Y(CN₂)F (space group Cmcm, No. 63) | DFT (r2SCAN) | nearest neighbours (C–N) 1.22 Å | nearest neighbours (Y–F) 2.25 Å
Na₃Ca₂TaO₆ (space group Fddd, No. 70) | hybrid DFT (HSE06) | calculated band gap 5.93 eV
CrMo2Te2Se4 (space group Pc) | r²SCAN+rVV10 | volume 22.2 Å³ per atom
LiMn₃(HSeO₃)₆(SeO₃)₂ (space group R3̄, No. 148) | r²SCAN+U | electrons per atom (filled shells, O 2p) 4.9 | band centre from the valence band top (filled shells, O 2p) -3.35 eV
Ag₂PdRuF₈ (space group P1̄, No. 2) | DFT (r2SCAN) | energy above hull 36 meV/atom | cohesive energy 3.50 eV/atom | density 5.48 g/cm³
CoAg₃Zn₄ (space group P4/mmm, No. 123) | DFT (r2SCAN) | shear modulus 38.4 GPa | Young's modulus 103 GPa | Poisson ratio 0.35 | density 9.12 g/cm³ | hydrostatic bulk modulus 111 GPa | universal anisotropy index 3.2
SrPd₂Ge (space group R3̄m, No. 166) | DFT (r2SCAN) | nearest neighbours (Pd–Ge) 2.57 Å | nearest neighbours (Sr–Pd) 3.14 Å
CsTlPu₂Cl₈ (space group P2/m, No. 10) | r²SCAN+rVV10 | formation energy -2.19 eV per atom
Rb₂CuCdF₆ (space group P4/mmm, No. 123) | hybrid DFT (HSE06) | calculated band gap 3.75 eV
Y₆BiSb₃Te₂ (space group C2/m, No. 12), 121Sb Mössbauer spectrum | r²SCAN+rVV10 | mean isomer shift against InSb 1.66 mm/s
Sc6SnAs2Se3 (space group C2/m) | DFT (r2SCAN) | absorption of a small sphere in water (400 to 700 nm) 16 μm²/μm³ | absorption of a small sphere in water (700 to 1350 nm) 9.7 μm²/μm³
NaLiPu₂Se₄ (space group Cmcm, No. 63) | r²SCAN+rVV10 | electrons per atom (filled shells, Pu 6d) 2.1 | electrons per atom (filled shells, Pu 5f) 5.3 | band centre from the valence band top (filled shells, Pu 5f) -0.59 eV | electrons per atom (filled shells, Se 4p) 4.7 | band centre from the valence band top (filled shells, Se 4p) -2.35 eV
LaOs₄Sb₁₂ (space group Im3̄, No. 204) | DFT (r2SCAN) | plasma frequency 1.84 eV | rms Fermi velocity 2.23 ×10⁵ m/s | resistivity times mean free path 38.0 ×10⁻¹⁶ Ω m²
TbMgNi (space group Cmcm, No. 63) | DFT (r2SCAN) | elastic constant (C11) 83.3 GPa | elastic constant (C12) 37.9 GPa | elastic constant (C13) 59.6 GPa | elastic constant (C22) 83.3 GPa | elastic constant (C23) 46.5 GPa | elastic constant (C33) 86.1 GPa
WMoSe₂S₂ (space group P6̄m2, No. 187) | r²SCAN+rVV10 | distance to the next valence band 0.44 eV
manganese tungsten oxide (space group P2₁/c, No. 14) | hybrid DFT (HSE06) | sizes of the largest moments within atomic spheres (Mn) 4.17 μB; vs expt.: MnWO4 (P2/c): ordered moment 4.6 μB (for Mn, at a low temperature, by neutron powder diffraction, on a polycrystal)
Sr4Al3Ge (space group Pmm2) | DFT (r2SCAN) | shear modulus 20.4 GPa | Young's modulus 50.5 GPa | Poisson ratio 0.24 | density 3.23 g/cm³ | hydrostatic bulk modulus 32.3 GPa | universal anisotropy index 0.72
MgAg6In2 (space group P42/mnm) | DFT (r2SCAN) | colour CIELAB (L*) 88 | colour CIELAB (a*) 1 | colour CIELAB (b*) 0.00 | colour CIELAB (C*) 1
calcium pyroniobate (space group C2/m, No. 12) | DFT (r2SCAN) | elastic constant (C44) 37.2 GPa | elastic constant (C55) 41.7 GPa | elastic constant (C66) 31.9 GPa | elastic constant (C15) -12.6 GPa | elastic constant (C25) 18.7 GPa | elastic constant (C35) -0.2 GPa
LiTb₂FeO₆ (space group R3̄, No. 148) | r²SCAN+U | volume 10.4 Å³ per atom
C₁₂H₁₃ClO₄ (space group P1̄, No. 2) | r²SCAN+rVV10 | formation energy -0.23 eV per atom
MgPaBr₆ (space group C2/m, No. 12) | r²SCAN+rVV10 | calculated least direct gap 1.16 eV | calculated band gap with spin-orbit coupling 0.96 eV
LaAsTe (space group Pnma, No. 62) | hybrid DFT (HSE06) | calculated band gap 0.44 eV
Fr2BiCuCl6 (space group Fm-3m) | r²SCAN+rVV10 | mean Bader basin volume (Fr) 39.6 Å³ | mean Bader basin volume (Bi) 20.5 Å³ | mean Bader basin volume (Cu) 11.9 Å³ | mean Bader basin volume (Cl) 29.2 Å³